Calculated properties

A randomly mixed alloy of C0.933Sn0.067 in Fd-3m was studied in r²SCAN (remark: Its mixing energy is beyond any such alloy's, so the calculation probably failed), where its formation energy equals 0.84 eV per atom.

Within r2SCAN+rVV10, AgSbCl6 in C2/m is found to have a formation energy of -0.87 eV per atom.

A randomly mixed alloy of LaV0.75Co0.25O3 in P21/c was studied in r2SCAN+U, where its formation energy equals -3.13 eV per atom.

A random alloy of AgGa0.9Al0.1O2 in R-3m was studied in r²SCAN, where its formation energy equals -1.50 eV per atom.

A random alloy of In0.5Y0.5Te in Fm-3m was studied in r2SCAN+rVV10, where its formation energy equals -1.07 eV per atom.

Ga1 In7 O12 in C2/c was studied in r²SCAN, where its formation energy equals -1.86 eV per atom.

Ir1 Lu6 O12 in R-3 was studied in r²SCAN, where its formation energy equals -3.23 eV per atom.

A randomly mixed alloy of Bi1.8As0.2Te3 in R-3m was studied in r2SCAN+rVV10, where its formation energy equals -0.24 eV per atom.

A randomly mixed alloy of Ti2.5V2.5Te4 in I4/m was studied in r²SCAN, where its formation energy equals -0.63 eV per atom.

Within r2SCAN+rVV10, 3R-tungsten disulfide is found to have a formation energy of -0.92 eV per atom. When WS2 (P63/mmc) is measured, the formation enthalpy is -259.41 kJ/mol (298 K).

I1 Te1 Zn1 in C2/m was studied in r2SCAN+rVV10, where its formation energy equals -0.49 eV per atom.

Within r²SCAN, a randomly mixed alloy of Sr0.25Ba0.75WO4 in I41/a is found to have a formation energy of -2.87 eV per atom.

chromium(II) fluoride in P21/c was studied in r2SCAN+U, where its formation energy equals -2.69 eV per atom. Measurements on it find a formation enthalpy of -780.7 kJ/mol (298.15 K, critical assessment of measured equilibria).

Within r2SCAN+rVV10, a randomly mixed alloy of Cd0.875Pb0.125S in P63mc (remark: The cell didn't keep the structure that is given, since its atoms moved up to 1.0 Å from their sites, so its values are those of a distorted form) is found to have a formation energy of -0.73 eV per atom.

A randomly mixed alloy of Cu1.25P0.75O in Pn-3m was studied in r²SCAN (remark: The cell didn't keep the structure that is given, since its atoms moved up to 3.6 Å from their sites and it was strained by 7%, so its values are those of a distorted form), where its formation energy equals -0.56 eV per atom.

A randomly mixed alloy of La0.75Lu1.25O3 in Ia-3 was studied in r²SCAN, where its formation energy equals -3.75 eV per atom.